Calculated properties

PBEsol gives AuCoMn2 (space group No. 123) (+1.8% shear, axes [110] and [001]) (remark: not the ground state) a D(E) averaged from about 0.2 eV below to about 0.2 eV above EF of 0.506 states/eV per atom, a mean Fermi velocity ⟨vF⟩ of 4.565 10⁵ m/s, a spin polarization near EF of -17.32 %, a maximum local spin moment of 3.370 Bohr magnetons, an E(ε) − E(0) of 1.516 meV/atom and a shear stress τ of 1.993 GPa.

PBE predicts that antifluorite Rb2S (space group No. 225) has a B0 of 16 GPa.

PBEsol predicts that ZrSi6C5Ge2 (space group R3m) has a density of 4.067 g/cm3, an average nearest-neighbor distance of 2.050 Å, a lattice parameter along the a axis of 3.131 Å, a c lattice constant of 67.12 Å and an average distance from the Zr site to its 4 nearest neighbors of 2.129 Å.

PBE+D3(BJ) predicts that BiSb3Se2Te4 (space group Cm) (+1.5% uniaxial strain along [010]) has a distance from antimony to the furthest atom in its first coordination sphere of 3.127 Å and a mean strain normal to the load axis of -0.501 %.

r²SCAN gives CdZnTe2 (space group P3m1) (remark: doubtful: it includes the strain energy of another functional's geometry) a heat of formation of -0.54 eV atom⁻¹.

PET-OMAD-S (machine-learned potential) predicts that ZnSnO3 (space group R3c) (-2.4% biaxial strain in the (0001) plane) has a mean atomic volume of 11.0 Å³/atom.

SevenNet-0 (machine-learned potential) predicts that Zr2HfN3 (space group No. 71) has a mean atomic volume of 12.1 Å³/atom.

TPSS gives AuTi (space group No. 221) (using the TiFe cell parameters) a calculated bandgap energy of 0.00 eV.

PBE gives TlCr2B2 (space group No. 58) a mean atomic volume of 12.4 Å³/atom.

PET-OMat-S (machine-learned potential) predicts that Ba2LiNaP2 (space group No. 189) has an elastic tensor component C44 of 25.60 GPa.

r²SCAN gives TaMoN2 (space group P3m1) (+1% uniaxial strain along [0001]) a mean atomic volume of 10.5 Å³/atom.

LDA predicts that Fe4STe3 (space group I4mm) (at 3 GPa) has a calculated bandgap energy of 0.00 eV.

PBEsol predicts that Ti2SiGe (space group No. 47) has a mean Fermi velocity ⟨vF⟩ of 3.945 10⁵ m/s.

PBEsol gives defect chalcopyrite In2ZnSe4 a heat of formation of -0.57 eV atom⁻¹.

PBEsol gives a sheet of MoWS4 (uniaxial strain εyy = +0.5%, y in-plane and ⊥ shortest lattice vector) a lateral strain ε_lat (in-plane) of -0.068 %.

LDA gives MgSiN2 (space group No. 160) a frequency of the lowest Γ-point optical mode (negative values denote imaginary frequencies) of 194.7 cm⁻¹.

PET-OMat-S (machine-learned potential) gives AlGaNP (space group No. 156) (remark: without LO-TO splitting) a top zone-centre optical mode of 647 cm⁻¹.

PBE gives 4H-SiC a directional harmonic mean hole mass ⟨1/mh*⟩⁻¹ of 0.639 m0. When SiC (P63mc) is measured, the hole mass is 1 m_e (4H, density-of-states).

r²SCAN predicts that SnCd2S3 (space group No. 164) (remark: doubtful: the gap is so narrow that the bands may be inverted) has a directional harmonic mean hole mass ⟨1/mh*⟩⁻¹ of 0.508 m0.

r2SCAN+D3(BJ) gives GaNaSSe (space group No. 160) a heat of formation of -0.97 eV atom⁻¹.

PBE+D3(BJ) gives In2SeS (space group P-6m2) a calculated minimum vertical band gap of 0.526 eV.

GFN1-xTB (tight binding) gives CuPt-ordered Ga2PAs (space group R3m) (+0.75% biaxial strain in the (11-20) plane) a frequency of the lowest Γ-point optical mode (negative values denote imaginary frequencies) of 59.72 cm⁻¹.

rSCAN predicts that γ-CuI (space group F-43m) (-2% biaxial strain in the (111) plane) has a calculated minimum vertical band gap of 1.556 eV. In experiments on unstrained CuI (F-43m), the band gap is 2.95 eV (298 K).

LDA predicts that Ga8Se5S3 (space group No. 156) (under biaxial strain of -1.5% in the (0001) plane) has a calculated bandgap energy of 1.04 eV.

GFN1-xTB (tight binding) gives W4S7Se (space group No. 156) (under biaxial strain of +0.8% in the (0001) plane) an E(ε) − E(0) of 1.593 meV/atom and a direction-averaged in-plane stress σip (positive for tension) of 1.817 GPa.

vdW-DF-cx predicts that Ca2Si2Se3Te3 (space group No. 8) has a D(E) averaged from about 0.2 eV below to about 0.2 eV above EF of 0.301 states/eV per atom.

r²SCAN predicts that Al (space group Fm-3m) has a D(E) averaged from about 0.2 eV below to about 0.2 eV above EF of 0.348 states/eV per atom, a mean Fermi velocity ⟨vF⟩ of 15.40 10⁵ m/s, a VRH shear modulus G of 45.68 GPa, a modulus of elasticity (Hill average) of 117.8 GPa, an elastic tensor component C11 of 146.1 GPa and an elastic tensor component C12 of 67.04 GPa. In experiments on Al (Fm-3m), the shear modulus is 25 GPa (approximate), the Young's modulus is 70.6 GPa, the C11 is 106.75 GPa (single crystal, 298 K) and the C12 is 60.7 GPa (fcc, single crystal).

PBE+D3(BJ) predicts that Ga2TeSe (space group No. 160) has an elastic tensor component C33 of 34.00 GPa, an elastic tensor component C44 of 10.07 GPa and a polycrystalline Poisson's ratio ν (Hill average) of 0.247.

WC gives wurtzite AlSb a mean atomic volume of 29.1 Å³/atom. Measurements on AlSb (F-43m) find a volume of 28.86 Å³/atom (diffraction).

PET-MAD-S 1.6 (machine-learned potential) predicts that Pb4SnSe5 (space group I4/mmm) has a VRH shear modulus G of 22.76 GPa, a modulus of elasticity (Hill average) of 58.93 GPa, an elastic tensor component C11 of 77.20 GPa, an elastic tensor component C12 of 50.99 GPa, an elastic tensor component C13 of 15.21 GPa and an elastic tensor component C33 of 112.6 GPa.

PBEsol predicts that V3HfO8 (space group No. 47) has a heat of formation of -2.67 eV atom⁻¹.

MACE-MPA-0 (machine-learned potential) gives Ag2GeO2 (space group C2/c) (+3% uniaxial strain along [001]) a mean atomic volume of 16.7 Å³/atom.